Crystal, Space group, System, Functional, Remark, Result, experiment
monoclinic CuCoTi2, "P2_1/m, #11", "(010) facet, 4.5 Å thick", r2SCAN, -, work function φ 3.74 eV, -
tetragonal RuTaN, "P4/nmm, #129", "(100) facet, 7.6 Å thick", r2SCAN, doubtful: it includes the strain energy of another functional's geometry, E_surf 2.75 J m⁻², -
rhombohedral Al2NP, "R3m, #160", -, HSE06, -, theoretical max. energy gap near E_F 0.211 eV; theoretical energy gap between occupied and unoccupied states 0.211 eV, -
monoclinic ordered Sc2Se0.5Te2.5, "Cm, #8", "sheet, 2-layer", vdW-DF, -, E_vac − E_CBM 4.84 eV, -
tetragonal MnCaSi, "P4/nmm, #129", -, PBEsol, -, N(E) within ~0.4 eV of E_F 0.743 states/eV per atom; spin polarization near the Fermi level -13.75 %; maximum site-projected spin moment 1.867 Bohr magnetons, "ordered moment 2.84 μB (powder, for Mn, neutron diffraction)"
Sn5GeS3Se3, -, sheet, PBE, -, ΔE_mix vs. isostructural 2D Sn2SSe and 2D Ge2SSe -1.734 meV per atom, -
triclinic copper metavanadate, -, "(100) facet, 6.7 Å thick", vdW-DF-C09, doubtful: it includes the strain energy of another functional's geometry, E_surf 0.79 J m⁻², -
tetragonal IrNi3Ge2Si2, "I4mm, #107", -, r2SCAN, -, theoretical energy gap 0.00 eV, -
M'-yttrium tantalate, "P2/c, #13", "substitutional N impurity at the O site (NO) (4-fold site), 1 in every 16 substituted", PBE, -, substitution energy 5.20 eV, -
trigonal TiSeTe, "P3m1, #156", "sheet, 3-layer", PBE+D3(BJ), -, cleaving energy 0.60 J m⁻², -
Si4Ge3Sn, R3m, "neutral Si-on-Ge antisite (site 2 of 3), 32-atom cell", HSE06@PBE, -, theoretical max. energy gap near E_F 0.695 eV; theoretical energy gap between occupied and unoccupied states 0.695 eV, -
Fe (iron), -, "(111) film, around 8 angstroms thick, outermost iron swapped out for silver", PBE, -, nearest-neighbor distance averaged over all atoms 2.454 angstrom; geometric thickness (center to center of the outermost atoms) 8.114 angstrom; distance from a substituted site to the nearest host atom in the film 2.654 angstrom, -